| crystal | space group | case | functional | volume [Å³ per atom] | measured |
|---|---|---|---|---|---|
| rhombohedral Cr₃Ti₂S₆ | R3̄ | - | r²SCAN | 16.5 | - |
| monoclinic Ti₃NbAs₅ | Cc | - | r2SCAN+rVV10 | 18.8 | - |
| P4O10 | R3 | - | r²SCAN | 15.9 | P4O10 (Pnma): volume 11.50 Å³/atom (233 K, diffraction) |
| triclinic MgCoB₂O₅ | P1̄ | - | r2SCAN+U | 9.6 | - |
| cubic CoNi₇ | Fm3̄m | - | r²SCAN | 10.6 | - |
| monoclinic In₃P₂ | Cm | no spin | r2SCAN+rVV10 | 25.8 | - |
| monoclinic Zn₂Sc₂O₅ | P2₁ | - | r²SCAN | 11.8 | - |
| KTiCd5 | P-1 | - | r²SCAN | 25.1 | - |
| hexagonal Re₆MnB₃ | P6₃mc | - | GGA-PBEsol | 11.4 | - |
| monoclinic Sr₂ZnI₆ | Pc | - | r²SCAN | 45.9 | - |
| hexagonal Ca₂SnPF₃ | P6₃mc | - | r²SCAN | 18.1 | - |
| rhombohedral ordered InZr₁.₅Ti₀.₅S₄ | R3̄m | - | r²SCAN | 24.8 | - |
| Ir3V2O10 | P42/mnm | - | r²SCAN | 10.3 | - |
| orthorhombic CoNb₄SiTe₄ | Ibam | - | r2SCAN+rVV10 | 23.3 | - |
| triclinic SnSF₂ | P1̄ | - | r2SCAN+rVV10 | 19.6 | - |
| cubic Mn₃Al₂C | P4₁32 | - | r²SCAN | 11.7 | - |